Calculated properties

| Compound | Space group | Theory | Average volume per atom [Å³ per atom] | experimental value |
|---|---|---|---|---|
| orthorhombic perovskite sodium iron trifluoride | - | PBEsol | 12.0 | NaFeF3 (Cmcm): volume 11.95 Å³/atom (300 K, diffraction) |
| InAl4AsSbP3 | Cm | PET-OMat-S (machine-learned potential) | 24.1 | - |
| AsBa2BiHg | Cmc2_1 | PET-OMat-S (machine-learned potential) | 37.0 | - |
| N4Ti3V2 | C2/m | r2SCAN | 10.0 | - |